Hg2ZnS3 (space group I-4m2, no. 119) | Stillinger-Weber (force field) (remark: without LO-TO splitting) | maximum zone-center phonon frequency (no LO-TO splitting) 435 cm^-1
Tl2CrMnCl6 (space group P4/mmm, no. 123), -3% uniaxial strain along [100] | SCAN | DOS within ~0.2 eV of E_F 0.090 states/eV per atom | degree of spin polarisation around E_F 100 % | largest single-site spin moment (m_max) 4.533 Bohr magnetons
Au2ZnHfS4 (space group I-42m, no. 121) | PET-MAD-S 1.6 (machine-learned potential) | lowest ω_opt(Γ) (< 0 if imaginary) -51.14 cm^-1
YGaN2 (space group R-3m, no. 166) | rev-vdW-DF2 | V/N 12.2 A^3/atom
Ru4Rh2CoIrAl8 (space group Cmmm, no. 65) | vdW-DF-C09 | heat of formation -0.78 eV atom⁻¹
CoNiGe4 (space group P4/nmm, no. 129) | r²SCAN (remark: doubtful: it includes the strain energy of another functional's geometry) | heat of formation -0.08 eV atom⁻¹
InCu2 (space group P-3m1, no. 164) | PET-OMAD-S (machine-learned potential) | V/N 15.2 A^3/atom
rock-salt HfC (space group Fm-3m) | MACE-MPA-0 (machine-learned potential) | speed of sound (longitudinal, polycrystalline) 6.677 km s⁻¹ | S-wave velocity of the polycrystalline material 4.037 km s⁻¹ | Debye characteristic temperature from elastic data 571.3 K [lab value: Debye temperature = 549 K (NaCl type, calorimetric)]
MgHgZn2O4 (space group P3m1, no. 156) | PET-OMAD-S (machine-learned potential) | lowest ω_opt(Γ) (< 0 if imaginary) 25.89 cm^-1
fluorite-type Al2Cu | rev-vdW-DF2 | DOS within ~0.2 eV of E_F 0.283 states/eV per atom | average Fermi velocity 11.52 10⁵ m/s | Hill shear modulus 54.31 GPa | isotropic Young's modulus in the Voigt–Reuss–Hill (VRH) scheme 136.5 GPa | elastic stiffness c11 154.1 GPa | elastic stiffness c12 63.25 GPa [lab value: Al2Cu (I4/mcm): shear modulus = 41.4 GPa (4.2 K, ultrasonic pulse-echo); Al2Cu (body-centred tetragonal, I4/mcm): Young's modulus = 105 GPa]
MnFePtNi5 (space group Imma, no. 74) | MACE-MPA-0 (machine-learned potential) | S-wave velocity of the polycrystalline material 3.107 km s⁻¹ | Debye characteristic temperature from elastic data 450.8 K
WReO6 (space group P4/mmm, no. 123), -2.4% biaxial strain in the (001) plane | PBE | DOS within ~0.2 eV of E_F 0.164 states/eV per atom | E(ε) − E(0) 35.44 meV atom⁻¹ | average of the two in-plane principal stresses (tension taken as positive) -18.10 GPa
Hf2CSi (space group Imm2, no. 44) | r²SCAN | DOS within ~0.2 eV of E_F 0.683 states/eV per atom | average Fermi velocity 3.427 10⁵ m/s
W4SeS7 (space group R3m, no. 160), -1% biaxial strain in the (0001) plane | PBE+D3(BJ) | static dielectric constant ε_0 11.9
CdCl2 (space group R-3m) | HSE06@PBE | computed E_g^dir 4.987 eV [lab value: band gap = 6.4 eV (single crystal, near-normal-incidence reflectance)]
BePb3S3Se (space group R3m, no. 160) | PBEsol | V/N 27.5 A^3/atom
D022 TaAl3 (space group I4/mmm), at 16 GPa | PBEsol | V/N 14.1 A^3/atom [lab value: TaAl3 (I4/mmm) at ambient pressure: volume = 15.75 Å³/atom (293 K, diffraction)]
NaTlSb2Se4 (space group C2/m, no. 12) | PET-OMAD-S (machine-learned potential) | lowest ω_opt(Γ) (< 0 if imaginary) 46.78 cm^-1
W6RhPt (space group P4/mmm, no. 123) | MACE-MPA-0 (machine-learned potential) | Hill shear modulus 70.90 GPa | isotropic Young's modulus in the Voigt–Reuss–Hill (VRH) scheme 196.3 GPa | elastic stiffness c11 344.6 GPa | elastic stiffness c12 253.9 GPa | elastic stiffness c13 250.6 GPa | elastic stiffness c33 347.9 GPa
In2GaN2As (space group Imm2) | PBEsol | V/N 17.5 A^3/atom
Ta2Nb2MoC5 (space group R-3m, no. 166), +1% biaxial strain in the (0001) plane | PET-MAD-S 1.6 (machine-learned potential) | E(ε) − E(0) 2.332 meV atom⁻¹ | average of the two in-plane principal stresses (tension taken as positive) 3.542 GPa
ScInO3 (space group R3c, no. 161), -1.5% biaxial strain in the (0001) plane | PET-OMAD-S (machine-learned potential) | V/N 12.0 A^3/atom
CaMg2N2 (space group P-3m1, no. 164) | r²SCAN | lowest ω_opt(Γ) (< 0 if imaginary) 190.6 cm^-1
GaAlNP (space group Pmm2) | PBE | heat of formation -0.48 eV atom⁻¹